DFT results

| formula | space group | theory | remark | theoretical E_gap [eV] | experimental value |
|---|---|---|---|---|---|
| hexagonal Rh6Ge2Si | P-62m | HSE06 | - | 0.00 | - |
| orthorhombic Rb3TaPo2S2 | Fmm2 | HSE06 | - | 2.21 | - |
| AcAg2HgF8 | P-1 | r2SCAN | - | 0.00 | - |
| cubic LiTl2ScF6 | Fm-3m | HSE06 | - | 5.52 | - |
| monoclinic BaP3NO11 | P21/c | HSE06 | - | 5.00 | - |
| MnSbS2Br | C2/m | HSE06 | - | 2.26 | - |
| hexagonal CaZn2 | P6/mmm | r2SCAN | - | 0.00 | - |
| Pb2GeCl6 | P21/c | r2SCAN+rVV10 | - | 2.94 | - |
| tetragonal Na2Sm2Ti3O10 | I4/mmm | HSE06 | 4f levels left out | 3.64 | - |
| cubic LaYGa2 | Fm-3m | r2SCAN | - | 0.00 | - |
| VPd5 | Amm2 | r2SCAN | - | 0.00 | - |
| monoclinic RaGaH5 | P21 | HSE06 | - | 4.40 | - |
| LiGdCu2As2 | P-3m1 | HSE06 | - | 0.00 | - |
| triclinic VOF2 | P1 | HSE06 | - | 3.06 | - |
| gamma-PdCl2 | - | HSE06 | - | 2.09 | - |
| hexagonal WMoSe4 | P-6m2 | GW (G0W0 from r2SCAN) | - | 1.34 | Mo0.5W0.5Se2 (monolayer, P63/mmc): optical gap = 1.57 eV (monolayer, 300 K, photoluminescence) |
| Sr2BiOsO6 | C2/m | r2SCAN | - | 1.03 | - |
| trigonal NaIrIO6 | P312 | HSE06 | - | 1.60 | - |
| cubic Bi3Al5S12 | Ia-3d | HSE06 | - | 2.82 | - |
| orthorhombic PdZr6N4 | Cmcm | HSE06 | - | 0.00 | - |
| rhombohedral SrCa2SbO6 | R-3 | HSE06 | - | 0.34 | - |
| monoclinic Na3Er2SbTe6 | C2/m | r2SCAN+rVV10 | 4f levels left out | 2.03 | - |
| monoclinic Li3UV2S6 | C2/m | HSE06 | - | 1.36 | - |
| tetragonal LaAgAsF | P4/nmm | HSE06 | - | 0.40 | - |